Simulation summary

DFT (r2SCAN) predicts that Li₂KSbSe₃S (Cm) has a static relative permittivity of 7.9. rVV10 gives ordered HfSe₁.₅Te₀.₅ (Cm) (remark: without LO-TO splitting) a top zone-centre optical mode of 200 cm⁻¹. hybrid DFT (HSE06) predicts that NiHfY (P4/nmm) has a volume of 21.7 Å^3/atom. HSE06+D3(BJ) gives Hf4ZrS6Se4 (P3m1) an electron effective mass of 0.62 m_e. DFT (PBEsol) gives CoFeMn₂Ba₂P₄ (C222) (at p = 3 GPa) a softest optical mode frequency at q = 0 (negative if unstable) of 100.9 cm⁻¹. PBEsol+U gives ZnHgBe₂Te₄ (P3m1) a volume of 26.4 Å^3/atom. MACE-MPA-0 (machine-learned potential) gives ZnCN₂ (zinc cyanamide) (I4̄2d) (at p = 2 GPa) a volume of 13.2 Å^3/atom. Experiment gives ZnCN2 (I-42d) at ambient pressure a volume of 13.16 Å³/atom (293 K, diffraction). TM predicts that MgAg2GeS4 (I-42m) has a volume of 22.0 Å^3/atom.